First-principles data

DFT (PBEsol) predicts that NbAlPb2O6 (Fm-3m) has an average volume per atom of 12.0 Å³ per atom.
r²SCAN-L gives PtCuB2 (I-4m2) (at a pressure of 4.5 GPa) an average volume per atom of 12.5 Å³ per atom.
r²SCAN+rVV10 gives Ag3Mo (Pmmm) an average volume per atom of 16.5 Å³ per atom.
r2SCAN meta-GGA predicts that MgCd3S2Te2 (R3m) (remark: doubtful: two programs disagree under PBEsol) has a c-axis lattice thermal conductivity at 300 K of 2.735 W/mK.
DFT-LDA predicts that 4H-Ag (P6_3/mmc) has an electronic density of states near the Fermi level (within about 0.2 eV) of 0.266 states/eV per atom and a ⟨vF⟩ of 13.64 10⁵ m/s.
r2SCAN meta-GGA predicts that Al2Lu6O (Fm-3m) has an average volume per atom of 22.0 Å³ per atom.
PET-OMat-S (machine-learned potential) predicts that IrLaSi (P4/nmm) has a Hill-averaged shear modulus GH of 55.13 GPa, an aggregate Young's modulus Y (VRH) of 133.6 GPa, a c11 of 201.1 GPa, a c12 of 65.98 GPa, a c13 of 21.34 GPa and a c33 of 115.5 GPa.
DFT (PBEsol) predicts that CuAuLaCa (P3m1) has a direction-averaged ρλ of 16.08 10⁻¹⁶ Ω m², a (ρλ)_ab of 14.95 10⁻¹⁶ Ω m², a product of resistivity and electron mean free path along the c direction of 18.94 10⁻¹⁶ Ω m², a Poisson's ratio (Hill) of 0.332, an isotropic aggregate VP of 3.502 km s⁻¹ and a polycrystalline shear wave velocity of 1.758 km s⁻¹.
DFT (PBEsol) gives Nb7Mo (I4/mmm) an average volume per atom of 17.2 Å³ per atom.
r2SCAN meta-GGA gives Rb2Na2HgAs2 (R-3m) (remark: without LO-TO splitting) an ω_max(Γ) of 238 cm-1.
DFT (PBEsol) predicts that Ag2PtZr (Cmcm) has a lowest ω_opt(Γ) (< 0 if imaginary) of 32.45 cm-1.
HSE06 hybrid DFT gives SnSi2 (P3m1) (+3.6% biaxial strain in the (0001) plane) a calculated direct band gap of 0.368 eV.
DFT-LDA gives GaAlPSb (R3m) a formation energy from the elements of -0.30 eV per atom.
DFT (PBEsol) predicts that In2ZnSeS3 (Cm) has a lowest ω_opt(Γ) (< 0 if imaginary) of 71.26 cm-1.
r2SCAN meta-GGA predicts that GaMgY (P6_3mc) (at a pressure of 4 GPa) (remark: without LO-TO splitting) has an ω_max(Γ) of 319 cm-1.
DFT (PBEsol) predicts that Ni3Ir (Pm-3m) has a ρ(300 K) of 7.4 micro-ohm cm.
r2SCAN meta-GGA gives Al3PAs2 (I-4m2) a lowest ω_opt(Γ) (< 0 if imaginary) of 100.3 cm-1, an isotropic average of the lattice thermal conductivity tensor at 300 K of 58.49 W/mK, a lattice contribution to the thermal conductivity normal to the c axis at 300 K of 64.61 W/mK and an average κL at 300 K (isotopically pure) of 58.49 W/mK.
rVV10 predicts that Sn2TiS3Se3 (P3m1) (cell parameters taken from ZrSn2S3Se3) has a lowest ω_opt(Γ) (< 0 if imaginary) of -52.61 cm-1.
B1WC predicts that Ga2ZnO4 spinel (+3% uniaxial deformation along [110], cell otherwise fixed) has a calculated band-gap energy of 3.78 eV.
r²SCAN50 gives ScLuO2 (R-3m) an average volume per atom of 15.9 Å³ per atom.
HSE06 hybrid DFT predicts that SnCdPb2Se4 (P2/m) has a formation energy from the elements of -0.54 eV per atom.
B3LYP gives ZnB2O4 (Cccm) (remark: without LO-TO splitting) an ω_max(Γ) of 1245 cm-1.
DFT (PBEsol) gives Mg2AsN3 (Cmc2_1) a bulk modulus B0 of 137 GPa.
HISS gives Hf2Si3C4Ge (R3m) (at a pressure of 6 GPa) a calculated band-gap energy of 0.00 eV.
MACE-MPA-0 (machine-learned potential) gives Ta5WLi4 (Cmmm) (remark: doubtful: it relaxed to a cell whose proportions differ from the given one's by over 8%) a Hill-averaged shear modulus GH of 18.53 GPa, an aggregate Young's modulus Y (VRH) of 48.07 GPa, an ω_max(Γ) of the simulation cell of 339.3 cm-1, a Poisson's ratio (Hill) of 0.297, an isotropic aggregate VP of 2.483 km s⁻¹ and a polycrystalline shear wave velocity of 1.335 km s⁻¹.
PBEsol+D3(BJ) gives GaPSiTe (P3m1) (remark: doubtful: it relaxed to a cell whose proportions differ from the given one's by over 8%; without LO-TO splitting) an ω_max(Γ) of 426 cm-1.
PET-OMAD-S (machine-learned potential) gives Zn2HgCdTe4 (I-4) (remark: without LO-TO splitting) an ω_max(Γ) of 183 cm-1.
SevenNet-l3i5 (machine-learned potential) gives Ni2ZrSi2 (I4/mmm) (+1.2% biaxial strain parallel to (001)) an average volume per atom of 13.9 Å³ per atom. Experimentally, unstrained Ni2ZrSi2 (I4/mmm) has a volume of 13.61 Å³/atom (diffraction).
r2SCAN meta-GGA predicts that ordered W0.5Mo0.5Si (P-6m2) has a (ρλ)_ab of 19.01 10⁻¹⁶ Ω m² and a product of resistivity and electron mean free path along the c direction of 15.41 10⁻¹⁶ Ω m².
DFT (PBEsol) gives AuNb8 (I4/mmm) a bulk modulus B0 of 190 GPa.
N12-SX predicts that GaIn4P4Sb (Imm2) (at a pressure of 6 GPa) has a calculated direct band gap of 1.369 eV.
PET-MAD-S 1.6 (machine-learned potential) gives AuRaSF (P4/nmm) (remark: without LO-TO splitting) an ω_max(Γ) of 257 cm-1.